Calculated properties

[r2SCAN] M'-gadolinium tantalate: average volume per atom = 12.6 Å3/atom [lab value: volume 12.61 Å³/atom (diffraction)]
[PBEsol] NbRuCo (Imma), biaxially strained by +2% in the (100) plane: average volume per atom = 14.0 Å3/atom
[PBE+SOC] CuAu-ordered GaP0.5As0.5, biaxially strained by -3% in the (001) plane: average volume per atom = 21.8 Å3/atom
[rev-vdW-DF2] SnMoTe4 (P2/m): average volume per atom = 28.7 Å3/atom
[LDA] MgZnSn2O6 (R3): average volume per atom = 11.1 Å3/atom
[PBEsol] AlCu (P21/m), biaxially strained by +2% in the (010) plane: average volume per atom = 13.8 Å3/atom [lab value: unstrained AlCu (C2/m): volume 14.03 Å³/atom (diffraction)]
[EAM (force field)] Fe4Co3Pd (Im-3m), uniaxially strained by +1.5% along [111]: average volume per atom = 11.9 Å3/atom
[GFN1-xTB (tight binding)] HfTi2V2N5 (R3m) (remark: doubtful: it relaxed to a cell whose proportions differ from the given one's by over 8%): average volume per atom = 8.7 Å3/atom
[GFN1-xTB (tight binding)] In2Ga2AlP5 (R3m), pressure: 1.5 GPa: average volume per atom = 23.0 Å3/atom
[r2SCAN] WAg (Pm-3m): average volume per atom = 16.3 Å3/atom
[PET-OMat-S (machine-learned potential)] CdMgHg2STe3 (Aem2): average volume per atom = 33.3 Å3/atom
[PET-OMat-S (machine-learned potential)] ordered Zr0.5Ti0.5S2 (P4/nbm), relaxed from P4/nbm: average volume per atom = 19.8 Å3/atom
[GFN1-xTB (tight binding)] ordered Ge0.25Si0.75 (P3m1): average volume per atom = 22.6 Å3/atom
[PBEsol] TiTaC2 (R-3m), biaxially strained by -3% in the (0001) plane: average volume per atom = 10.0 Å3/atom
[rev-vdW-DF2] GaInPSb (R3m), uniaxially strained by -1.6% along [0001]: average volume per atom = 27.9 Å3/atom
[MACE-MPA-0 (machine-learned potential)] MnFePtNi5 (P4/mmm), biaxially strained by -0.5% in the (100) plane: average volume per atom = 11.9 Å3/atom